Computed values

Formula; Space group; Case; Method; V/N [A^3/atom]; lab value
rutile SnO2; P42/mnm; +1.5% biaxial strain in the (100) plane; GGA-PBEsol; 12.3; unstrained SnO2 (P42/mnm): volume 11.91 Å³/atom (diffraction)
HfAg5; P4/mmm; -1% biaxial strain in the (001) plane; HSEsol; 17.5; -